Calculated properties

[r²SCAN+rVV10] Mg2CuAs2O8 (P-1), neutral Mg vacancy, 26-atom cell, from the pure elements (remark: doubtful: it includes the strain energy of another functional's geometry): E_form = 9.05 eV
[r2SCAN] Ta4NbC4 (I4/m), (001) slab, slab thickness = 6.7 Å (remark: doubtful): DOS near E_F (about ±0.2 eV) = 0.356 states/eV per atom
[SCAN+rVV10] InNbO4 (P2/c), Zn substituting for Nb, 1 in 4 (remark: doubtful: it includes the strain energy of another functional's geometry): substitutional energy = 11.00 eV
[PBEsol] NaFeSO4F (P-1), substitutional Se on the O site (Se_O) (site 4 of 4), 1/16 substitution: net magnetic moment of the simulation cell (spin only) = 0.000 Bohr magnetons, largest local spin magnetic moment μ_spin = 3.403 Bohr magnetons
[PBEsol+D3(BJ)] As2SSe2 (C2/m), Sb substituting for As (6-fold site), 1 in 12 (remark: doubtful: it includes the strain energy of another functional's geometry): substitutional energy = -0.05 eV
[PBEsol] Zr6CO2 (P-31m), (10-10) slab, slab thickness = 9.7 Å: work function = 3.11 eV
[MACE-MPA-0 (machine-learned potential)] SrPt2CuSi2 (P-3m1): incompressibility = 100 GPa
[PBE0] dilithium oxide (P4_2/mnm): theoretical maximum bandgap in the neighbourhood of the Fermi energy = 5.917 eV, theoretical energy gap between occupied and unoccupied states = 5.917 eV [expt.: Li2O (Fm-3m): band gap = 8.0 eV]
[r2SCAN] TaReSi (P31m), neutral vacant Si site (Va_Si) (9-fold site), 27 atoms/cell: mean radial shift ⟨Δr⟩ of the defect's first neighbours (negative if inward) = -0.073 Å, maximum change in position of a host atom = 0.129 Å
[HSE06] Sc3Rh2Al (P4/mmm), (110) slab, slab thickness = 6.8 Å: theoretical VBM–CBM gap = 0.00 eV
[r2SCAN] NiAg4Al5 (Pm), neutral Ni-on-Al antisite (site 1 of 5), 40-atom cell, from the pure elements (remark: doubtful: it includes the strain energy of another functional's geometry): E_form = -0.40 eV
[r2SCAN] MgSc2Ir (Fm-3m), (110) slab, slab thickness = 4.7 Å: DOS near E_F (about ±0.2 eV) = 1.302 states/eV per atom